revPBE+D3 run on pyrite-type cobalt diselenide finished: ΔHf = -0.39 eV/atom; vs measured: formation enthalpy = -105.5 kJ/mol, or -0.3645 eV/atom (298.15 K, selected mean of calorimetric and electrochemical cell values)
r²SCAN+D4 run on Cu3 Sb1 Se3 in Pnma finished: ΔHf = -0.17 eV/atom; vs measured: formation enthalpy = -164 kJ/mol (powder, 298 K, EMF)
optB86b-vdW run on uvarovite garnet Ca3Cr2Si3O12 finished: ΔHf = -2.94 eV/atom; vs measured: formation enthalpy = -6034.6 kJ/mol (uvarovite, 298 K)
optB88-vdW run on alpha-SnO in P4/nmm finished: ΔHf = -1.46 eV/atom; vs measured: formation enthalpy = -67.7 kcal/mol (291 K)